First-principles data

Crystal  Symmetry  Case  Method  Remark  Result  experiment
TiCuSi  Pnma  (101) surface  r2SCAN  -  vacuum work function 3.90 eV  -
Cr<sub>3</sub>TiTe<sub>6</sub>  P-31m  -  SCAN  -  volume per atom 25.6 Å3/atom  -
FeCoAu2  P4/nmm  -  r2SCAN  the magnetic order is undecided  net spin moment 1.26 μ_B/atom  -
BaCdPF  P6<sub>3</sub>mc  -  AFQMC on cohesion (with the RPA's size correction)  -  AFQMC cohesive energy 3.72 eV atom⁻¹; relative correlation contribution to the cohesive energy 35 %  -
α-quartz silica  P3<sub>2</sub>21  -  derived from r²SCAN and from AFQMC on cohesion (with the RPA's size correction)  -  AFQMC cohesive energy density 0.512 eV/Å³  -
AgCu2AsO4  P-1  -  r²SCAN+rVV10  -  density ρ 6.24 g/cc; decomposition energy ΔE<sub>d</sub> (compound minus competing phases) 57 meV atom⁻¹; crystal binding energy relative to isolated atoms 4.09 eV atom⁻¹; density of states at the Fermi energy 0.10 per eV per atom  -
SrCu<sub>4</sub>O<sub>3</sub>  Pmmm  -  r2SCAN  -  largest local moment 0.47 Bohr magnetons; net magnetization 0.00 T; abs((N_↑ − N_↓)/(N_↑ + N_↓)) at E<sub>F</sub> 0.00 %; energy change from FM to the most stable non-FM ordering -42 meV per magnetic atom  -
GeMoO<sub>4</sub>  P-1  -  r2SCAN  -  volume per atom 10.1 Å3/atom  -
Na2OsVO6(001) surface  C2/m  -  r2SCAN  -  surface energy per unit area 0.94 J/m2  -
perovskite NaOsO<sub>3</sub>  -  -  r2SCAN  -  bulk modulus B<sub>0</sub> 167 GPa  bulk modulus = 152 GPa (orthorhombic perovskite, synchrotron XRD compression to 41 GPa)
Cr<sub>8</sub>FeSi<sub>3</sub>  P4<sub>2</sub>/mmc  -  r2SCAN  -  enthalpy of formation -0.12 eV atom⁻¹  -
Mn<sub>3</sub>GaN (manganese gallium nitride)  Pm-3m  (310) slab  r2SCAN  -  surface energy per unit area 1.34 J/m2  -
CuIn<sub>3</sub>O<sub>6</sub>  Ia-3  -  HSE06  -  calculated E<sub>g</sub>^dir 2.23 eV  -
SrCrSi  P4/nmm  -  r2SCAN  -  density ρ 4.00 g/cc; crystal binding energy relative to isolated atoms 3.60 eV atom⁻¹; density of states at the Fermi energy 0.516 per eV per atom  -
InAlSn<sub>3</sub>N<sub>4</sub>  P3m1  -  r²SCAN+rVV10  -  volume per atom 19.6 Å3/atom  -
Ti<sub>4</sub>NbAl  Pmma  -  r2SCAN  -  density ρ 5.07 g/cc; decomposition energy ΔE<sub>d</sub> (compound minus competing phases) 20 meV atom⁻¹; crystal binding energy relative to isolated atoms 4.97 eV atom⁻¹; density of states at the Fermi energy 0.78 per eV per atom  -